Calculated properties

r2SCAN run on DyPtAs (space group P63/mmc) finished: centroid of the Dy-projected phonon DOS = 91 1/cm, centroid of the Pt-projected phonon DOS = 91 1/cm, centroid of the As-projected phonon DOS = 178 1/cm
r2SCAN+U run on BaO14P4Ti2 (space group C2/c, No. 15) finished: dNN(P–O) = 1.51 Å, dNN(Ti–O) = 1.98 Å, dNN(Ba–O) = 2.82 Å
r2SCAN+SOC run on Pt3Rb2S4 (space group Fmmm, No. 69), holes finished: maximum PF/τ at room temperature = 6.9 ×10¹⁰ W/(m K² s), maximum PF/τ at 600 K = 12 ×10¹⁰ W/(m K² s), maximum PF/τ at 900 K = 13 ×10¹⁰ W/(m K² s)
r2SCAN run on Cu2In2SeS3 (space group C2) finished: phonon free energy Fph(50 K) = 32 meV atom⁻¹, phonon free energy Fph(100 K) = 27 meV atom⁻¹, phonon free energy Fph(200 K) = 7 meV atom⁻¹, phonon free energy Fph(298 K) = -25 meV atom⁻¹, phonon free energy Fph(600 K) = -162 meV atom⁻¹, phonon free energy Fph(1000 K) = -404 meV atom⁻¹
HSE06+SOC run on sulvanite Cu3NbTe4 (space group P-43m, No. 215) finished: ratio of electrical conductivity to relaxation time at 900 K without doping = 0.0019 ×10¹⁸ per Ω m s
r2SCAN run on Cl2Hg3Te2 (space group I213, No. 199) finished: Kurtz–Perry effective second-harmonic generation coefficient dKP = 2.10 pm/V, maximum second-order NLO coefficient d for co-polarized fundamental and SH waves = 2.87 pm/V, index of refraction = 2.613, Miller coefficient = 0.011 pm/V; vs measured: refractive index 2.68 (at 700 nm, measured dispersion)
r2SCAN+SOC run on BiInPd2Zr2 (space group I-42d, No. 122) (remark: The undoped crystal's own electrons and holes change the coefficient by 10 μV/K or more up to 10¹⁹ per cm³ at 600 K and up to 10²⁰ at 900 K, and the second set's often at heavier doping and lower temperature too. Those values, of which some even have their sign reversed, hang on the gap, and on giving electrons and holes the same relaxation time. HSE06 gives these bands a gap of 0.56 eV) finished: thermoelectric power of the undoped crystal at room temperature = -222 uV/K, thermoelectric power of the undoped crystal at 600 K = -141 uV/K, thermoelectric power of the undoped crystal at 900 K = -120 uV/K
r2SCAN+U run on BaNiO2 (space group Cmcm, No. 63) finished: wavenumber of the most intense infrared band = 484 1/cm, highest infrared intensity among the vibrational modes = 565 km/mol, total infrared intensity = 1694 km/mol, maximum polar-mode LO frequency ωLO = 628 1/cm
r2SCAN run on Ca3N3Nb (space group Cmcm, No. 63), at T = 300 K finished: κ_lat = 6.4 W/(m K), phonon thermal conductivity of the isotopically pure crystal = 6.4 W/(m K), phonon thermal conductivity κph in grains of size 100 nm = 4.2 W/(m K), lattice component of thermal diffusivity = 3.2 mm²/s, constant-volume heat capacity = 2.01 MJ/(m³ K), heat-capacity-weighted anharmonic phonon linewidth as a percentage of frequency = 1.8
r2SCAN+SOC run on M-type LuTaO4 (space group C2/c), electrons finished: Seebeck coefficient at 900 K and a carrier concentration of 1e+18 cm⁻³ = -797 uV/K, Seebeck coefficient at 900 K and a carrier concentration of 1e+19 cm⁻³ = -598 uV/K, Seebeck coefficient at 900 K and a carrier concentration of 1e+20 cm⁻³ = -400 uV/K, Seebeck coefficient at 900 K and a carrier concentration of 1e+21 cm⁻³ = -207 uV/K
r2SCAN run on GaO6Tb3 (space group Cmc21, No. 36), at T = 600 K finished: a-axis lattice thermal conductivity = 2.8 W/(m K), b-direction phonon thermal conductivity kph = 2.5 W/(m K), LTC along the c-axis = 3.6 W/(m K)
r2SCAN+U+rVV10 run on NiO2 (space group R-3m, No. 166), at T = 600 K finished: phonon frequency below which 50% of the heat is carried = 183 1/cm, phonon frequency below which 90% of the heat is carried = 345 1/cm
r2SCAN+SOC run on Se5Zr (space group Cmcm, No. 63), holes (remark: The undoped crystal's own electrons and holes change the coefficient by 10 μV/K or more up to 10¹⁸ per cm³ at 300 K, up to 10¹⁹ at 600 K and up to 10²⁰ at 900 K, and the second set's often at heavier doping and lower temperature too. Those values, of which some even have their sign reversed, hang on the gap, and on giving electrons and holes the same relaxation time. r2SCAN usually makes a gap too narrow. HSE06 gives these bands a gap of 0.19 eV) finished: Seebeck coefficient at 600 K and a carrier concentration of 1e+18 cm⁻³ = -16 uV/K, Seebeck coefficient at 600 K and a carrier concentration of 1e+19 cm⁻³ = 90 uV/K, Seebeck coefficient at 600 K and a carrier concentration of 1e+20 cm⁻³ = 96 uV/K, Seebeck coefficient at 600 K and a carrier concentration of 1e+21 cm⁻³ = 49 uV/K
r2SCAN+rVV10 run on Ge4S3Se (space group P-1, No. 2) finished: u_rms(S) along a at 298 K = 0.115 Å, RMS atomic displacement (S, b axis, 298 K) = 0.115 Å, root mean square atomic displacement (S, ∥ c, 298 K) = 0.114 Å
r2SCAN+rVV10 run on romarchite (OSn) finished: pressure shift rate of the highest-frequency vibrational mode = 9.5 cm-1/GPa, γi of the highest-frequency mode = 0.66, min. Grüneisen γ (modes ≥ 50 cm-1) = -0.23, bulk modulus = 33 GPa; vs measured: bulk modulus 35 GPa (powder, energy-dispersive X-ray diffraction under pressure)
r2SCAN run on BaMoN4Sr2 (space group Pmn21, No. 31) finished: Raman shift of the strongest line = 369 1/cm, percentage of the total Raman spectral area in the strongest line = 12, Raman scattering efficiency S of the strongest mode = 180 ×10⁻⁹ per cm per sr, summed Raman efficiency ΣS_i (all peaks) = 1500 ×10⁻⁹ per cm per sr, Tr(ε∞)/3 = 5.01